Computed values

WC predicts that Ni3CoSi8 (Cmmm, No. 65) (under biaxial strain of +1% in the (001) plane, other dimensions fixed) has a calculated bandgap energy of 0.00 eV.

PBEsol+D3 gives LaTeCl (P4/nmm, No. 129) (ε_[110] = -3.6%, uniaxial) a min. optical phonon freq. at Γ (imag. as negative) of 62.22 1/cm.

DFT-PBE predicts that Fe3C2 (I4/mmm, No. 139) (under biaxial strain of +1.5% in the (001) plane, other dimensions fixed) has a total magnetic moment per atom of 0.87 μ_B/atom.

DFT-PBE gives WRb2Cl6 (Fm-3m, No. 225) (under 0.5 GPa pressure) a N(E) within ~0.2 eV of E_F of 1.284 states/eV per atom.

In the lab, FeBr2 (P-3m1) shows an ordered moment of 4.4 μB (CdI2 type, for Fe, extrapolated to 0 K). r2SCAN+rVV10 predicts that CdI2-type iron(II) bromide (P-3m1, No. 164) has a N(E) within ~0.2 eV of E_F of 0.812 states/eV per atom, a mean carrier speed at the Fermi energy of 1.586 10⁵ m/s, a spin polarization around the Fermi energy of -100 % and a maximum atom-resolved spin moment of 3.577 μB.

DFT-PBE gives Cu5Co3Ru2 (P-6m2, No. 187) (under biaxial strain of +2% in the (10-10) plane, other dimensions fixed) a N(E) within ~0.2 eV of E_F of 0.835 states/eV per atom, a spin polarization around the Fermi energy of -14.05 %, a maximum atom-resolved spin moment of 1.498 μB and an average in-plane stress (tensile positive) of 7.146 GPa.

DFT-PBE predicts that PtPdEuAs2 (P4/nmm, No. 129) has a ΔH_f of -0.79 eV per atom.

In experiments on GaSb (zincblende, F-43m), the bulk modulus is 57 GPa. PET-MAD-S 1.6+D3(BJ) (machine-learned potential) predicts that wurtzite gallium antimonide (P6_3mc, No. 186) has an incompressibility of 52 GPa.

vdW-DF-C09 gives trigonal tellurium (under 4.5 GPa pressure) a min. optical phonon freq. at Γ (imag. as negative) of 83.38 1/cm.

WC gives TaNbC (P3m1) a N(E) within ~0.2 eV of E_F of 0.301 states/eV per atom and a mean carrier speed at the Fermi energy of 3.444 10⁵ m/s.

DFT-PBE predicts that a two-dimensional structure of GeBi2STe3 (remark: doubtful) has an E_vac − E_VBM of 5.22 eV.

DFT-PBEsol predicts that Cr2GeO4F2 (Pnma, No. 62) (remark: not the ground state) has an electron effective mass m* of 1.36 mₑ.

DFT-PBE predicts that L12 LuAl3 (Pm-3m) (on the lattice of LuGa3) has a mean carrier speed at the Fermi energy of 6.876 10⁵ m/s, a Voigt–Reuss–Hill shear modulus of 59.06 GPa, a polycrystalline Young's modulus (Hill) of 139.6 GPa, a second-order elastic constant C11 of 150.3 GPa, a second-order elastic constant C12 of 34.52 GPa and a second-order elastic constant C44 of 59.85 GPa.

DFT-PBE gives ordered Mg0.5Cd0.5S (P3m1, No. 156) (ε_[1-100] = +1%, uniaxial) an average volume per atom of 24.6 A^3/atom.

DFT-PBEsol gives Pb2Si3CGe4 (R3m, No. 160) (under 3 GPa pressure) an average volume per atom of 21.4 A^3/atom.

PBE+D3 predicts that ordered Ge0.5Si2.5C (Pmm2, No. 25) has a calculated bandgap energy of 0.00 eV.

In the lab, FePt3 (Pm-3m) shows a volume of 14.42 Å³/atom (diffraction). DFT (r2SCAN) gives L12 FePt3 an average volume per atom of 14.7 A^3/atom.

PET-MAD-S 1.6 (machine-learned potential) gives 3C-silicon carbide an energy difference ΔE with respect to the Cm phase of -297.4 meV/atom.

PET-OMat-S (machine-learned potential) predicts that V3HfO8 (Pm, No. 6) has an incompressibility of 52 GPa.

DFT-PBEsol gives a two-dimensional structure of ordered Sn0.5Ge0.5Se (+2.4% in-plane biaxial strain) (remark: doubtful) a conduction band minimum below the vacuum level of 3.72 eV.

r2SCAN+rVV10 predicts that SnZnO2 (P4mm, No. 99) has an electron effective mass m* of 0.52 mₑ.

PET-OMAD-S (machine-learned potential) predicts that Sn2NCl (R-3m, No. 166) has a second-order elastic constant C44 of 26.49 GPa, a ν_H of 0.353, a polycrystalline longitudinal elastic wave velocity v_l of 3.783 km/s, a polycrystalline transverse sound velocity of 1.803 km/s and an elastic Debye temperature θ_D of 223.3 K.

DFT (r2SCAN) predicts that WTaZrSi6 (P2, No. 3) has a volumetric mass density of 7.851 g/cm^3, a ⟨d_NN⟩ of 2.559 angstrom, a length of lattice vector a of 4.781 angstrom, a lattice parameter b of 6.588 angstrom, a length of lattice vector c of 4.807 angstrom and a β angle of the conventional unit cell of 119.3 °.

DFT-PBEsol gives AlGa2Sb3 (P3m1, No. 156) a calculated bandgap energy of 0.37 eV.

Experimentally, unstrained ZnSe (F-43m) has a band gap of 2.58 eV (298 K, direct). RPBE+D3 predicts that sphalerite zinc selenide (biaxially strained by +2% in the (001) plane) has a calculated lowest direct band-gap energy E_dir of 1.284 eV.

GFN1-xTB (tight binding) gives GeSi2 (P-3m1) a hole effective mass (harmonic mean over directions) of 0.230 mₑ.

DFT (r2SCAN) predicts that TiSi2O6 (C222, No. 21) (biaxially strained by -2% in the (001) plane) has a calculated bandgap energy of 4.53 eV.

HSE06@PBE predicts that CdZn5S6 (P3m1) (+3% biaxial strain in the (0001) plane) has a calculated bandgap energy of 2.51 eV.

GFN1-xTB (tight binding) gives GeSi2N4 (Pm, No. 6) (biaxially strained by -1.6% in the (100) plane) a hole effective mass (harmonic mean over directions) of 2.083 mₑ, a strain energy per atom of 5.689 meV/atom and an average in-plane stress (tensile positive) of -4.895 GPa.

DFT-PBE gives tetragonal SiS2 (I-42d) (-4.5% uniaxial strain along [100]) a strain energy per atom of 4.633 meV/atom and a uniaxial stress (tension positive) of -1.434 GPa.

DFT-PBE predicts that WSi2 (tungsten disilicide) (Fm-3m, No. 225) (remark: doubtful) has a mean carrier speed at the Fermi energy of 4.806 10⁵ m/s.

DFT (r2SCAN) predicts that a sheet of ZrSiTe (remark: doubtful: differences from other cells or methods may come from unequal k-meshes, smearings or other settings) has a min. optical phonon freq. at Γ (imag. as negative) of 64.50 1/cm.